Crystal & Symmetry & measured & Method & Mean atomic volume [Å3/atom] \\
\hline
Cu$_{12}$Ti$_4$SiO$_{16}$ & I23, #197 & - & DFT-HSE06 & 20 \\
GaAlF6 & P312 & - & DFT-r2SCAN & 10 \\
TlAgGeTe$_3$ & Cc, #9 & - & DFT-r2SCAN & 35 \\
VMn$_3$ & Immm, #71 & - & DFT-r2SCAN & 14 \\
CdTiMoO$_6$ & P3, #143 & - & r2SCANh & 12 \\
Li$_2$MgSe$_2$ & P4$_2$/nmc, #137 & - & r2SCAN+rVV10 & 21 \\
NbOCl2 & C2 & - & r2SCAN+rVV10 & 20 \\
(CF$_4$)(NOF$_3$) & P1, #1 & - & r2SCAN+rVV10 & 12 \\
HfTa$_2$N$_2$ & P6$_3$/mmc, #194 & - & DFT-r2SCAN & 13 \\
Tb$_2$MnVO$_8$ & I$\bar{4}$m2, #119 & - & r2SCAN+rVV10 & 13 \\
Be$_2$SiO$_4$ & I$\bar{4}$2d, #122 & Be2SiO4 (R-3): volume 8.85 Å³/atom (diffraction) & DFT-r2SCAN & 8 \\
Bi$_2$Sn$_2$S$_5$ & P$\bar{3}$m1, #164 & - & r2SCAN+rVV10 & 25 \\